Calculated properties

DFT-PBEsol run on monoclinic PtSr2SeO6 (space group C2/m) finished: ΘD (elastic) = 302.6 K
HSE06@PBE run on InGaAl2N4 (space group Pm) finished: theoretical Eg = 2.85 eV
HSE06@PBE run on orthorhombic ordered Sn0.5Ge0.5O2 (space group Cmmm), +1.6% uniaxial strain along [100], other dimensions held finished: theoretical minimum direct energy gap = 2.142 eV
DFT (LDA) run on orthorhombic Al2GaB3N6 (space group Amm2), at 4 GPa finished: volume per atom = 10.1 Å3/atom
WC run on NbTiV2O8 (space group Pm) finished: volume per atom = 10.5 Å3/atom
DFT-PBE run on hexagonal TaN (tantalum nitride) (space group P63mc) finished: mean density of states in a window of roughly ±0.2 eV centred on EF = 0.214 states/eV per atom, mean Fermi speed = 3.087 10⁵ m/s, modulus of rigidity (Hill average) = 70.36 GPa, E_VRH = 192.9 GPa, elastic stiffness constant C11 = 316.9 GPa, elastic stiffness constant C12 = 169.8 GPa [experiment: TaN (ε, P-62m): Young's modulus = 575.65 GPa (293 K)]
MACE-MPA-0 (machine-learned potential) run on rhombohedral Ga2YScO6 (space group R32), at 4.5 GPa finished: volume per atom = 10.7 Å3/atom
DFT-r2SCAN run on AlB2-type scandium diboride (space group P6/mmm), at 3 GPa finished: mean density of states in a window of roughly ±0.2 eV centred on EF = 0.276 states/eV per atom, mean Fermi speed = 6.353 10⁵ m/s
PET-OMat-S (machine-learned potential) run on monoclinic Si (silicon) (space group C2/m), +1.6% biaxial strain in the (001) plane, other dimensions held (remark: without LO-TO splitting) finished: highest optical phonon frequency at Γ = 509 1/cm [experiment: unstrained Si (Fd-3m): highest zone-centre phonon = 523 cm⁻¹ (298 K, Raman scattering)]
LDA (VWN) run on cubic lanthanum oxyfluoride (space group F-43m) finished: theoretical Eg = 4.83 eV
LAK run on MgPbO2 (space group P4mm) (remark: doubtful) finished: harmonic mean of the directional hole effective masses = 1.013 m_0
DFT-r2SCAN run on Ga2NbSbO8 (space group Cm) finished: static dielectric constant = 14.4
DFT-PBE run on hexagonal GaTi2B (space group P63/mmc), on the lattice of Ti2GaC finished: mean density of states in a window of roughly ±0.2 eV centred on EF = 0.665 states/eV per atom
DFT-PBE run on rhombohedral ordered GaP0.8As0.2 (space group R3m) finished: ΔHf = -0.40 eV per atom
MACE-MPA-0 (machine-learned potential) run on trigonal PbTi2CN2 (space group P3m1) finished: incompressibility = 118 GPa
DFT-PBE run on orthorhombic AuNa2P (space group Cmcm) finished: volume per atom = 22.1 Å3/atom
DFT-r2SCAN run on orthorhombic ordered CsSnBr1.5I1.5 (space group Pmmm), +1.5% biaxial strain in the (001) plane finished: theoretical Eg = 0.74 eV [experiment: unstrained CsSnBr1.5I1.5 (alloy, Pm-3m): band gap = 1.56 eV (diffuse reflectance)]
PET-OMat-S (machine-learned potential) run on orthorhombic ordered Si1.5Ge0.5C (space group Imm2), -2% biaxial strain in the (001) plane finished: volume per atom = 13.0 Å3/atom
MACE-MPA-0 (machine-learned potential) run on rhombohedral Zr3Hf4N7 (space group R-3m), -0.5% uniaxial strain along [0001] finished: volume per atom = 11.9 Å3/atom
DFT (LDA) run on tetragonal Hf2ZrBa3O9 (space group P4/mmm), on the lattice of Pb3ZrHf2O9 finished: ⟨dNN⟩ = 2.210 angstrom, average Ba-site bond length (12 nearest neighbors) = 2.892 angstrom
PBE+D3(BJ) run on trigonal MoReS2Se2 (space group P3m1) finished: volume per atom = 18.1 Å3/atom
DFT-PBEsol run on trigonal MgPbS2 (space group P3m1) finished: ΔHf = -0.82 eV per atom
PET-OMAD-S (machine-learned potential) run on Cu2TiWO6 (space group R3) (remark: doubtful; without LO-TO splitting) finished: highest optical phonon frequency at Γ = 785 1/cm
SevenNet-l3i5 (machine-learned potential) run on ScTaO4 (space group Cmc21) (remark: without LO-TO splitting) finished: highest optical phonon frequency at Γ = 957 1/cm